Simulation summary

crystal, symmetry, case, theory, remark, theoretical lowest direct band-gap energy E_dir [eV], experiment
MgGeO3, C2/m, +1.5% biaxial strain in the (001) plane, PBEsol, -, 2.535, "unstrained MgGeO3 (Pbca): optical gap 5.68 eV (polycrystal, 295 K, diffuse reflectance)"
Rb₂SiF₆, No. 225, -1% uniaxial strain parallel to [111], HSE06@PBE, -, 9.595, -
LiPF₆, No. 148, +1% equibiaxial strain in (0001), PBE, -, 7.571, -
Si₃Ge₂Sn, No. 44, +1% equibiaxial strain in (001), PBEsol, doubtful: the gap is so narrow that the bands may be crossed or inverted, 0.095, -
SiGe₂N₄, No. 11, -, HSE06@PBE, -, 4.309, -
ordered Ga₀.₅Al₀.₅N, No. 156, pressurized to 0.5 GPa, PBE, -, 2.716, -
WZ InAs, -, -, PBEsol0, -, 0.982, "InAs (wurtzite, P63mc): band gap 0.44 eV (nanostructure, 300 K, polarized photocurrent spectroscopy)"
HfZrTi₂O₈, No. 89, "uniaxial [110] strain of -4.5%, laterally clamped", PBEsol, -, 2.980, -
cubic SrF₂, -, -, PW91, -, 6.931, -
ZB GaAs, -, -1% equibiaxial strain in (110), GW (G₀W₀@PBE), -, 1.066, "unstrained GaAs (sphalerite, F-43m): band gap 1.43 eV (at Γ)"
Sc₄Ga₃BN₈, No. 6, pressurized to 1.5 GPa, HSE06, -, 3.340, -
LaLuTa₂O₈, No. 5, -1% equibiaxial strain in (001), r2SCAN, -, 4.550, -
SnSiO4, Cmmm, -1.5% biaxial strain in the (010) plane, PBEsol, -, 2.445, -
hexagonal diamond Si, -, -, GW (G₀W₀@PBE), -, 1.589, Si (Fd-3m): smallest direct gap 3.4 eV (300 K)
YAlN₂, No. 141, -, LAK, -, 1.846, -
InB₇N₈, No. 35, -, HSE06@PBE, -, 4.105, -